tetragonal XeCl4 (space group I4/m, #87), under 4 GPa pressure by HLE17 => mean electron effective mass 0.84 m_e
HgGe3C2 (space group P3m1) by r2SCAN => formation energy 0.97 eV/atom
chalcopyrite magnesium silicon diphosphide, [100] axis strained uniaxially by +1% by HSE06 => lattice constant c 10.09 Å, density 2.285 g/cm³, mean distance to the nearest neighbour 2.322 Å, shortest distance from P to its first shell of neighbours 2.247 Å, longest distance from P to its first shell of neighbours 2.249 Å, mean transverse strain -0.379 %; vs measured: unstrained MgSiP2 (chalcopyrite, I-42d): c = 10.114 Å (298 K), density = 2.3 g/cm³ (298 K, X-ray)
1T-platinum ditelluride by SCAN => calculated band gap 0.00 eV; vs measured: PtTe2 (layered 1T, P-3m1): band gap = 0.5 eV (monolayer, scanning tunneling spectroscopy)
pyrochlore calcium pyrotantalate, [111] axis strained uniaxially by -0.8% by HSE06 => calculated band gap 3.76 eV
trigonal Cd3BeZn2Se6 (space group P3m1, #156) by r2SCAN => hole mass (harmonic mean over directions) 0.357 m_e
trigonal Mg4SSe3 (space group P3m1, #156) by PBEsol => elastic constant C33 70.92 GPa, elastic constant C44 14.28 GPa, Poisson's ratio (Hill average) 0.362, longitudinal speed of sound in a polycrystal 4.831 km/s, transverse speed of sound in a polycrystal 2.245 km/s, elastic Debye temperature 256.8 K
trigonal Bi2RaO6 (space group P-31m, #162) by r2SCAN => mean electron effective mass 0.41 m_e
orthorhombic Ni2Te (space group Cmcm, #63) by r2SCAN+rVV10 => density 7.856 g/cm³, mean distance to the nearest neighbour 2.459 Å, lattice constant a 3.600 Å, lattice constant b 15.81 Å, lattice constant c 3.639 Å, mean distance from the Te site to its 4 nearest neighbours 2.469 Å
monoclinic elemental sulfur (space group C2/m, #12), under 4 GPa pressure by QSGW => calculated band gap 0.80 eV; vs measured: S (native sulfur, Fddd) at ambient pressure: band gap = 2.6 eV (approximate)
CaAu2Sn7 (space group I4/mmm), +2.25% uniaxial strain along [001], other dimensions held by r2SCAN => mean distance to the nearest neighbour 3.014 Å, shortest distance from Sn to its first shell of neighbours 2.912 Å, longest distance from Sn to its first shell of neighbours 3.470 Å
tetragonal NiAuP (space group P4/nmm, #129) by PBEsol => density 11.37 g/cm³, mean distance to the nearest neighbour 2.349 Å, lattice constant a 3.832 Å, lattice constant c 5.703 Å, mean distance from the Au site to its first shell of neighbours 2.430 Å
monoclinic Ni2Pt5Co2Fe (space group P2/m, #10) by PBEsol => volume 13.0 Å³/atom
TaRhCoZn (space group F-43m), +3.6% biaxial strain in the (110) plane, other dimensions held by PBEsol+DMFT => largest lasting moment of a d shell in the paramagnet 0.542 μB, largest instantaneous moment of a d shell 1.500 μB, mass enhancement of the quasiparticles 1.648
tetragonal Ni2NbSi2 (space group I4/mmm, #139) by r2SCAN+SOC => density of states within about 0.2 eV of the Fermi level 0.524 states/eV per atom
Ge3S2Te4 (space group P3m1), at 2 GPa by HSE06 => density of states within about 0.2 eV of the Fermi level 0.461 states/eV per atom
Fe3Co3Ni (space group Fmm2) by EAM (force field) => lowest optical phonon at the zone centre (negative if imaginary) -26.77 cm⁻¹
orthorhombic Co3MoW2 (space group Pmm2, #25), under 1.5 GPa pressure by PBEsol => volume 12.8 Å³/atom
columbium, [001] axis strained uniaxially by -3% by WC => density of states within about 0.2 eV of the Fermi level 1.568 states/eV per atom, mean Fermi velocity 5.356 10⁵ m/s
Y6Fe4AgAu (space group I4/mmm) by MACE-MPA-0 (machine-learned potential) => volume 21.4 Å³/atom
Ba2UCuS6 (space group Fm-3m) by PBEsol => volume 23.2 Å³/atom
NaCl-type cobalt mononitride by r2SCAN => net magnetic moment 0.00 μB/atom
monoclinic Al2SeSCl2 (space group Pm, #6) by r2SCAN+D4 => volume 24.6 Å³/atom
tetragonal Pb2HgMgP4 (space group I-4, #82) by r2SCAN => shear modulus (Hill average) 25.60 GPa, Young's modulus (Hill average) 66.61 GPa, elastic constant C11 76.30 GPa, elastic constant C12 46.04 GPa, elastic constant C13 44.79 GPa, elastic constant C33 77.63 GPa